- Al8P7As in Pm: HSE06 calculated widest band gap in the vicinity of the Fermi level 2.082 eV, calculated E_LUMO − E_HOMO 2.082 eV
- In2AlN3 in No. 119, (100) slab, 6.7 Å film: HSE06 E_vac − E_VBM 5.76 eV
- NbRu2Fe in No. 123, neutral missing niobium atom (v_Nb), 32-atom cell, from the pure elements: PET-OMat-S (machine-learned potential) defect formation enthalpy ΔHf 2.94 eV
- Pt2AuGa2 in P4/mbm, (100) surface, 7.4 Å film: PBEsol work function φ 5.09 eV
- Sc6PTe3Se2 in No. 12, molybdenum on the scandium site (Mo_Sc) (site 2 of 2), 1 in 18: HSE06 ΔE_sub 3.47 eV
- ordered Mg0.25Zn0.5Hg0.25S0.25Te0.75 in No. 6: MACE-MPA-0 (machine-learned potential) V/N 30.2 Å³/atom
- SiN2 in Pa-3, Ru substituting for Si, 12.5% Ru: PBEsol (remark: doubtful: the moment doesn't fit the electron count, so bands are partly filled on this k-mesh) calculated widest band gap in the vicinity of the Fermi level 3.181 eV, calculated E_LUMO − E_HOMO 0.000 eV
- Ga2AlPAs2 in No. 8: r²SCAN lattice parameter along the a axis 6.854 Å, b 11.88 Å, cell length c 3.959 Å
- Ag5SF4 in I4/m: vdW-DF-cx (remark: doubtful: it includes the strain energy of another functional's geometry) E_form -0.90 eV/atom
- ordered Sr3Si0.5Ge0.5N3 in No. 146: GLLB-SC electron effective mass m* 1.07 m_0
- Mo2Se3Te in P2/m, sheet, 2 layers: HSE12s calculated minimum direct energy gap 1.671 eV [experiment: Mo2Se3Te (alloy, P63/mmc): optical gap 1.42 eV (1 layer, photoluminescence peak)]
- Pb3SeTe2 in No. 59, (100) slab, 4.5 Å film: r²SCAN average nearest-neighbor distance 2.928 Å, height difference between the highest and lowest nuclei in the film 2.404 Å, minimum nearest-neighbour distance 2.807 Å